Simulation summary

MACE-MPA-0 (machine-learned potential) predicts that Zr3Co3Zn2Hg (Amm2) (Amm2 order with 33% unlike pairs) has a mean atomic volume of 16.3 Å^3/atom.
r2SCAN gives Cr2FeGaN (P4/mmm) (+2.4% isotropic strain within the (001) plane) a mean atomic volume of 12.2 Å^3/atom.
PBEsol gives ordered In0.4Al0.6N (C2/m) (+1% isotropic strain within the (001) plane) a mean atomic volume of 10.2 Å^3/atom.
PBEsol predicts that δ-vanadium nitride has a mean atomic volume of 8.4 Å^3/atom. Measurements on it find a volume of 8.77 Å³/atom (diffraction).
r2SCAN predicts that In2GaSb3 (C2/m) (Immm atomic arrangement) has a mean atomic volume of 26.7 Å^3/atom.
PBEsol gives Mg4Pb3S6Se (R3m) a mean atomic volume of 27.4 Å^3/atom.
r2SCAN predicts that ordered Hg0.4Zn0.6Se0.8Te0.2 (R3m) (at 2 GPa) has a mean atomic volume of 25.7 Å^3/atom.
PBEsol predicts that ScNi2 (Fd-3m) (ε_[001] = +1%, uniaxial) has a mean atomic volume of 13.2 Å^3/atom. Experiment gives unstrained ScNi2 (Fd-3m) a volume of 13.84 Å³/atom (diffraction).